vdW-DF-C09 gives InTe [Fmm2] (remark: doubtful: the gap is so narrow that the bands may be crossed or inverted) a calculated smallest direct gap of 0.260 eV. In experiments on InTe (I4/mcm), the band gap is 0.22 eV (polycrystal, optical absorption).
HISS predicts that α-tin(II) sulfide [Pnma, #62] has a calculated smallest direct gap of 1.958 eV. Experiment gives it a smallest direct gap of 1.3 eV (orthorhombic, approximate).
LDA gives ordered Al₀.₂₅In₀.₇₅P₀.₇₅Sb₀.₂₅ [Pm, #6] (uniaxial strain ε = +2.4% along [100]) (remark: doubtful: the gap is so narrow that the bands may be crossed or inverted) a calculated smallest direct gap of 0.086 eV.
vdW-DF3-opt2 gives Ti₃Si₄C₇ [R3m, #160] a calculated smallest direct gap of 1.174 eV.